Computed values

Formula, Symmetry, Method, Result, observed
PtSiS, Pca2_1, DFT (PBEsol), "lowest ω_opt(Γ) (< 0 if imaginary) 117.1 cm-1; relative permittivity εr (electronic contribution, averaged over directions) 15.07; static refractive index n(0) averaged over directions 3.883", -
ordered Ga0.2Al0.8N, I-4, PET-MAD-S 1.6+D3(BJ) (machine-learned potential), lowest ω_opt(Γ) (< 0 if imaginary) 257.7 cm-1, -
Ta4Pt5Zn, P4/mmm, PET-OMat-S (machine-learned potential), lowest ω_opt(Γ) (< 0 if imaginary) 38.31 cm-1, -
Ru3Ni, P-6m2, DFT (PBEsol), lowest ω_opt(Γ) (< 0 if imaginary) 131.4 cm-1, -
ordered AlP0.25As0.75, P3m1, PET-OMat-S (machine-learned potential), lowest ω_opt(Γ) (< 0 if imaginary) 60.19 cm-1, -
Sc4GeS3, I4/mmm, SevenNet-0 (machine-learned potential), lowest ω_opt(Γ) (< 0 if imaginary) 76.95 cm-1, -
In2Al2BAs5, R3m, DFT (PBEsol), lowest ω_opt(Γ) (< 0 if imaginary) 33.10 cm-1, -
Mg4La2IrRh, Amm2, PET-OMAD-S (machine-learned potential), lowest ω_opt(Γ) (< 0 if imaginary) 56.47 cm-1, -
Na2LiCoH6, Fm-3m, SevenNet-l3i5 (machine-learned potential), lowest ω_opt(Γ) (< 0 if imaginary) 169.3 cm-1, -
chalcopyrite ZnGeN2, -, DFT (PBEsol), "lowest ω_opt(Γ) (< 0 if imaginary) 166.3 cm-1; relative permittivity εr (electronic contribution, averaged over directions) 6.128; static refractive index n(0) averaged over directions 2.475", "ZnGeN2 (alloy, P63mc): refractive index = 2.35 (film, at 632.8 nm, rutile prism coupling)"
La2ZnSi, P21/m, DFT (PBEsol), lowest ω_opt(Γ) (< 0 if imaginary) 64.36 cm-1, -
Zn2InAl2, I4/mmm, PET-OMat-S (machine-learned potential), lowest ω_opt(Γ) (< 0 if imaginary) 65.03 cm-1, -
Mg2Y3Ag, P4/mmm, PET-MAD-S 1.6 (machine-learned potential), lowest ω_opt(Γ) (< 0 if imaginary) 69.89 cm-1, -
ScNb2B4, Immm, PET-OMAD-S (machine-learned potential), lowest ω_opt(Γ) (< 0 if imaginary) 170.0 cm-1, -
Zr3Fe, P4/mmm, DFT (PBEsol), lowest ω_opt(Γ) (< 0 if imaginary) 93.39 cm-1, -
HfFe4Ge6, I-42m, DFT (PBEsol), lowest ω_opt(Γ) (< 0 if imaginary) 63.36 cm-1, -